defect chalcopyrite cadmium indium telluride; optB88-vdW; formation energy from the elements: -0.35 eV atom⁻¹
C16 Zr2Ni [I4/mcm, tetragonal]; LDA; length of lattice vector a: 6.368 Å; length of lattice vector c: 5.076 Å; vs observed: a = 6.477, c = 5.241 Å (diffraction)
xenotime terbium phosphate; r²SCAN+rVV10, under hydrostatic pressure; K_0: 157 GPa
ZnTe [F-43m]; r²SCAN+D3; computed band gap: 1.88 eV; vs observed: band gap = 2.26 eV (bulk)